First-principles data

A neutral selenium vacancy (next to 2 Bi and 4 Sc) in a sheet of BiSc3Se2Te3S (20-atom host supercell) was studied in DFT-LDA (remark: doubtful), where its electron affinity χ equals 5.10 eV. SiGe (100) [Pmna, No. 53] (4.0 Å film with H-terminated surfaces) was studied in HSE06@PBE, where its electron affinity χ equals 2.73 eV. Within DFT (PBEsol), ilmenite CdSnO3 (11-20) [R-3, No. 148] (5.5 Å thick layer) is found to have an electron affinity χ of 5.32 eV. AgBiS2 (11-20) [R-3m, No. 166] (8.3 Å thick layer) was studied in PBEsol+D3(BJ), where its electron affinity χ equals 3.50 eV. zinc-blende HfC (110) (7.1 Å thick layer) was studied in revTPSS, where its electron affinity χ equals 2.87 eV. Within DFT-LDA, Sr2ZrTiO6 (100) [I4/m, No. 87] (11.1 Å thick layer) is found to have an electron affinity χ of 3.42 eV. A sheet of Al6Te2SSe3 was studied in DFT (PBEsol) (remark: doubtful), where its electron affinity χ equals 3.77 eV. Within DFT (PBE), Sc4InN5 (110) [C2/m, No. 12] (12.1 Å thick layer) is found to have an electron affinity χ of 2.99 eV. Within DFT-LDA, Zn3S2Se (010) [Cc, No. 9] (5.7 Å thick layer) is found to have an electron affinity χ of 3.96 eV. Within PBE+rVV10L, a 2D slab of W2S3Se [Pmn21, No. 31] (3L) (remark: doubtful) is found to have an electron affinity χ of 4.71 eV. Within DFT-LDA, InAlN2 (100) [Pmn21, No. 31] (4.9 Å thick layer) is found to have an electron affinity χ of 4.76 eV. When GeS (Pnma) is measured, the electron affinity is 4.11 eV (photoemission ionisation energy minus band gap). Within rev-vdW-DF2, a 2D slab of alpha-GeS (1-layer slab) is found to have an electron affinity χ of 3.52 eV. The (100) surface of tetragonal ZrOS [P4/nmm] (9.0 Å film) was studied in PBEsol0, where its electron affinity χ equals 3.85 eV. MgZnO2 (110) [P4/mmm, No. 123] (12.6 Å thick layer) was studied in PBE+U, where its electron affinity χ equals 2.83 eV. When Y2O3 (Ia-3) is measured, the electron affinity is 1.84 eV. A-type Y2O3 (0001) (5.8 Å thick layer) was studied in BLYP, where its electron affinity χ equals 2.18 eV. Pb2TiSnO6 (010) [Amm2, No. 38] (8.0 Å thick layer) was studied in DFT (PBE), where its electron affinity χ equals 3.13 eV. In5P2AsSb2 (010) [Cm, No. 8] (6.5 Å thick layer) was studied in DFT (PBEsol), where its electron affinity χ equals 4.57 eV. Within PBE+D3(BJ), a sheet of Sb2Se2Te [R-3m] (2 layers) is found to have an electron affinity χ of 4.67 eV. Within DFT-LDA, LiBSe2 (11-20) [P3m1, No. 156] (5.3 Å thick layer) is found to have an electron affinity χ of 4.25 eV. SiGeO4 (100) [P21, No. 4] (8.8 Å thick layer) was studied in DFT (PBE), where its electron affinity χ equals 5.75 eV. Cd2ZnSe3 (100) [I-4m2, No. 119] (8.5 Å thick layer) was studied in TPSS, where its electron affinity χ equals 4.13 eV. Measurements on GaN (P63mc) find an electron affinity of 4.06 eV (approximate). beta-GaN (110) (7.9 Å thick layer) was studied in r2SCAN meta-GGA, where its electron affinity χ equals 4.00 eV. Within PBE+D3(BJ), SnGeO4 (100) [P-421m, No. 113] (9.2 Å thick layer) is found to have an electron affinity χ of 6.65 eV. CdZnO2 (010) [Cm, No. 8] (8.6 Å thick layer) was studied in DFT (PBE), where its electron affinity χ equals 4.96 eV. hexagonal InGaO3 (10-10) (11.5 Å thick layer) was studied in DFT (PBEsol), where its electron affinity χ equals 4.98 eV. A slab cut parallel to the (11-20) plane of GaAlP2 (~8 Å thick ({110} of the parent cubic lattice), outermost P replaced by N) was studied in DFT (PBE), where its electron affinity χ equals 4.71 eV. Pb3SSe2 (11-20) [P-3m1, No. 164] (8.7 Å thick layer) was studied in DFT (PBEsol), where its electron affinity χ equals 3.45 eV. A slab cut parallel to the (110) plane of BaS (approximately 11 Å thick, with Sr on the outermost Ba sites) was studied in DFT (PBE), where its electron affinity χ equals 2.44 eV. CoNbO4 (110) [C2/m, No. 12] (7.2 Å thick layer) was studied in DFT (PBEsol), where its electron affinity χ equals 5.52 eV. As measured, the (110) surface of InP (F-43m) has an electron affinity of 4.4 eV ((110) face, derived from the photoelectric threshold). Within PBEsol+D3(BJ), zinc-blende InP (110) [F-43m, No. 216] (16.6 Å thick layer) is found to have an electron affinity χ of 4.22 eV. Within r2SCAN meta-GGA, InGa2Al2As5 (11-20) [R3m, No. 160] (4.1 Å thick layer) is found to have an electron affinity χ of 3.58 eV. Zn5Se3Te2 (100) [Imm2, No. 44] (4.1 Å thick layer) was studied in HSE06@PBE, where its electron affinity χ equals 2.90 eV.